As measured, TiSrN2 (P4/nmm) has a band gap of 1.63 eV (polycrystal, optical absorption edge). We ran HSE06 hybrid DFT on TiSrN2 (P4/nmm) and found that its calculated band gap is 2.0 eV.

We ran r2SCAN meta-GGA on the (110) surface of Y3InC (Pm-3m) and found that its work function is 2.3 eV.

When Y3AlS6 (Cmc21) is calculated with HSE06 hybrid DFT, the calculated band gap is 3.2 eV.

We ran HSE06 hybrid DFT on tri-α-PbO2-type Ta2ZnO6 and found that its lattice thermal conductivity along a at 300 K by the Boltzmann equation in HSE06 is 3.10 W/(m K), its lattice thermal conductivity along b at 300 K by the Boltzmann equation in HSE06 is 2.36 W/(m K), its lattice thermal conductivity along c at 300 K by the Boltzmann equation in HSE06 is 3.91 W/(m K), its free path beyond which half of the heat is carried at 300 K by the Boltzmann equation in HSE06 is 19.8 nm, its mean lattice thermal conductivity with one isotope of each element at 300 K by the Boltzmann equation in HSE06 is 3.16 W/(m K) and its share of the heat-carrying phonons' scattering that is by four-phonon collisions at 300 K by the Boltzmann equation in HSE06 is 10.4 %.